DFT results

RbUAuTe3 in Cmcm, (110) surface, 4.2 Å film by HISS -> largest spin moment on one atom 2.331 μB
LiH3NI in P21, neutral H vacancy (site 1 of 3), 24-atom cell by HSE06+D3(BJ) (remark: doubtful: differences from other cells or methods may come from unequal k-meshes, smearings or other settings) -> largest spin moment on one atom 0.312 μB
CsB$_3$H$_3$ in Fm$\bar{3}$m, cubic, $\mathrm{V_{H}}^{0}$, cell size N$_{atoms}$ = 28 by DFT (r2SCAN) (remark: doubtful) -> largest spin moment on one atom 0.377 μB
CdNiC$_2$O$_6$ in R$\bar{3}$, rhombohedral by LDA+U -> largest spin moment on one atom 1.739 μB
In2Ga5As6Sb in Imm2, neutral Ga-on-As antisite (site 4 of 6), 28-atom cell by DFT-PBEsol -> largest spin moment on one atom 0.014 μB
CoSb$_2$O$_6$ in P$\bar{3}$1m, trigonal, (11$\bar{2}$0) face, 10.4 Å thin film by DFT-PBEsol (remark: not the ground state) -> largest spin moment on one atom 2.613 μB
Sr$_2$OBr$_2$ in Ibam, orthorhombic, $\mathrm{P_{O}}$, site fraction 1/6 by DSH (remark: doubtful: differences from other cells or methods may come from unequal k-meshes, smearings or other settings) -> largest spin moment on one atom 0.640 μB
NiCN2 in Cmcm, neutral C-on-Ni antisite, 32-atom cell by hybrid DFT (HSE06) -> largest spin moment on one atom 1.617 μB
K$_4$HClBr$_2$ in P2/m, monoclinic, $\mathrm{Se_{Cl}}$, site fraction 1/4 by DFT-PBEsol (remark: doubtful: differences from other cells or methods may come from unequal k-meshes, smearings or other settings) -> largest spin moment on one atom 0.490 μB
Ba$_2$Ag$_2$CoO$_2$Se$_2$ in I4/mmm, tetragonal by hybrid DFT (HSE06) -> largest spin moment on one atom 2.661 μB [experiment: ordered moment 3.97 μB (for Co, 5 K, powder neutron diffraction)]
NaTl2CrCl6 in P-3m1, (10-10) surface, 17.9 Å film by HSE12s -> largest spin moment on one atom 2.911 μB
Sr$_3$VSi$_2$O$_8$ in P$\bar{3}$m1, trigonal by DFT (r2SCAN) -> largest spin moment on one atom 2.353 μB
Rb$_4$AuICl$_2$ in P2/m, monoclinic, $\mathrm{S_{Cl}}$ (site 2 of 2), site fraction 1/8 by N12 (remark: doubtful: differences from other cells or methods may come from unequal k-meshes, smearings or other settings) -> largest spin moment on one atom 0.510 μB
Ba2PrSbO6 in R-3 by DFT (r2SCAN) -> largest spin moment on one atom 1.895 μB
KScRu2O6 in Imm2, (100) surface, 11.3 Å film by HSEsol -> largest spin moment on one atom 1.218 μB
cubic perovskite CsMnCl$_3$ by DFT (LDA) -> largest spin moment on one atom 4.150 μB
CuC$_4$N$_6$ in P4$_2$/mnm, tetragonal by PBEsol+SOC -> largest spin moment on one atom 0.637 μB, largest orbital moment on one atom, in size 0.035 μB [experiment: CuC4N6 (Pnnm): ordered moment 1.05 μB (powder, for Cu)]
MgNi$_2$O$_4$ in I4$_1$/amd, tetragonal by DFT (r2SCAN) -> largest spin moment on one atom 0.871 μB
Mo3VSe4Te4 in P1 by HSE03 -> largest spin moment on one atom 1.418 μB
Na$_{12}$Np$_4$O$_{15}$N in Cmm2, orthorhombic by MS-B86bl -> largest spin moment on one atom 2.123 μB
orthorhombic perovskite NaFeF$_3$ by DFT (r2SCAN) -> largest spin moment on one atom 3.553 μB [experiment: ordered moment 4.242 μB (for Fe, powder neutron diffraction)]
KGaCr$_2$O$_8$ in C2/m, monoclinic, $\mathrm{V_{O}}^{0}$ (site 1 of 3), cell size N$_{atoms}$ = 36 by DFT-PBEsol (remark: doubtful: differences from other cells or methods may come from unequal k-meshes, smearings or other settings) -> largest spin moment on one atom 1.192 μB
TiS in P63/mmc, Fe substituting for Ti, 1 in 18 by HSEsol -> largest spin moment on one atom 3.116 μB
Fe$_2$P$_2$O$_7$ in C2/m, monoclinic, (010) face, 8.0 Å thin film by DFT-PBEsol -> largest spin moment on one atom 3.327 μB
CuGeO$_3$ in C2/m, monoclinic, atomically thin sheet, 2L by DFT (LDA) (remark: not the ground state; doubtful: the run may have ended in a false, metastable or unconverged electronic or spin state) -> largest spin moment on one atom 0.000 μB
MnPt$_3$O$_8$ in R$\bar{3}$m, rhombohedral, atomically thin sheet, 2L by HSEsol (remark: not the ground state) -> largest spin moment on one atom 3.126 μB
MnAu$_4$Ag in P4/mmm, tetragonal, (101) face, 9.4 Å thin film by DFT (r2SCAN) (remark: not the ground state) -> largest spin moment on one atom 4.355 μB
Ni2GeO4 in Fd-3m by vdW-DF2 -> largest spin moment on one atom 1.568 μB [experiment: ordered moment 2.2 μB (spinel, for Ni, neutron diffraction)]
CaCuPtO4 in Imma by PBEsol+SOC -> largest spin moment on one atom 0.540 μB, largest orbital moment on one atom, in size 0.028 μB
TiVO4 in Pmma, (001) surface, 9.4 Å film by hybrid DFT (HSE06) -> largest spin moment on one atom 0.868 μB
MnPt2Se6 in C2/m by rev-vdW-DF2+U -> largest spin moment on one atom 3.804 μB
PuCl$_3$ in P6$_3$/m, hexagonal, $\mathrm{He_{i}}^{0}$, cell size N$_{atoms}$ = 24 by r2SCAN+SOC -> largest spin moment on one atom 4.832 μB, largest orbital moment on one atom, in size 1.874 μB